Simulation summary

Compound	Symmetry	Case	Theory	Remark	Result	measured
Pb2Sn2S3Se	R3m, rhombohedral	As(S) (next to 6 Sn), sublattice concentration 1/12	r2SCAN meta-GGA	-	lattice constant a 4.186 Å; lattice constant c 41.40 Å; mean distance from the doped site to its 6 nearest neighbours 2.892 Å; change in volume per atom -1.280 %	-
Sn4Se3STe4	-	free-standing 2D crystal	DFT (PBE)	-	mean distance to the nearest neighbour 2.776 Å; height between the outermost atoms 3.621 Å; lattice constant a 7.900 Å; lattice constant b 13.81 Å; mean distance from Se to its 3 nearest neighbours 2.752 Å; mean distance from S to its 3 nearest neighbours 2.642 Å	-
hafnium ditelluride (HfTe2)	P-3m1, trigonal	Bi(Te), biaxial ε_∥ = -2% on (0001), doping level 1/18	PBE+D3(BJ)	-	density of states within about 0.4 eV of the Fermi level 0.349 states/eV per atom	-
beta-zinc pyrovanadate	-	-	DFT (PBEsol)	-	mean electronic relative permittivity 5.601; long-wavelength refractive index (mean over directions) 2.367	-
CaPd2As2	I4/mmm, tetragonal	(100) facet, t_film = 4.3 Å	r2SCAN meta-GGA	-	work function 4.2 eV	-
CrPI	R3m, rhombohedral	free-standing 2D crystal, 3 ML	rev-vdW-DF2	-	cleavage energy 0.4 J/m2	-
cobalt (Co)	Cmcm, orthorhombic	-	DFT (PBE)	-	density of states within about 0.4 eV of the Fermi level 0.985 states/eV per atom; spin polarisation near the Fermi level -59.77 %; largest spin moment on one atom 1.620 μB; Drude plasma energy (mean over directions) 6.322 eV; resistivity times mean free path, ρλ (mean over directions) 6.154 10⁻¹⁶ Ω m²	Co (P63/mmc): ordered moment 1.72 μB (for Co, 0 K, neutron diffraction), plasma energy 3.97 eV (Drude fit by eye to infrared optical constants), product of resistivity and mean free path 12.2 10⁻¹⁶ Ω m² (film, by Fuchs' model, Fuchs-Sondheimer fit of resistivity against thickness)
cadmium sulfide (CdS)	P6_3/mmc, hexagonal	(11-20) facet, t_film = 11.5 Å	HSE06@PBE	-	ionization energy 6.8 eV	CdS (P63mc): ionisation energy 7.26 eV (photoemission)
ZrSeTe	P-6m2, hexagonal	-	DFT (PBEsol)	doubtful: the average over energy may be far from the value at the Fermi level itself, and can even change the other way	density of states within about 0.4 eV of the Fermi level 0.557 states/eV per atom	-
Pt5PdSi3	C2, monoclinic	-	PET-OMat-S (machine-learned potential)	-	formation energy -0.7 eV/atom	-
Hf2W2C3	R-3m	neutral Hf vacancy, 28-atom cell	r2SCAN meta-GGA	-	density of states within about 0.4 eV of the Fermi level 0.387 states/eV per atom	-
rhombohedral germanium selenide	R3m, rhombohedral	free-standing 2D crystal, 2 ML	vdW-DF-C09	doubtful	electron affinity 4.5 eV	GeSe (Pnma): electron affinity 4.27 eV (ionisation energy less the band gap)
ordered W0.75Mo0.25Si2	Cmmm, orthorhombic	-	MACE-MPA-0 (machine-learned potential)	-	volume 14 Å³/atom	-
cubic lead fluoride	-	Ba(Pb), sublattice concentration 1/8	AM05	doubtful: it includes the strain energy of another functional's geometry	substitution energy -4.5 eV	-
Co3PtSi4	R3	-	DFT (PBE)	-	lattice constant a 6.410 Å; lattice constant c 7.956 Å; density 8.521 g/cm³; mean distance to the nearest neighbour 2.363 Å; mean distance from Pt to its 13 nearest neighbours 2.637 Å	-
Ga2AlSbAs2	Cm, monoclinic	-	optB88-vdW	doubtful: it includes the strain energy of another functional's geometry	formation energy -0.3 eV/atom	-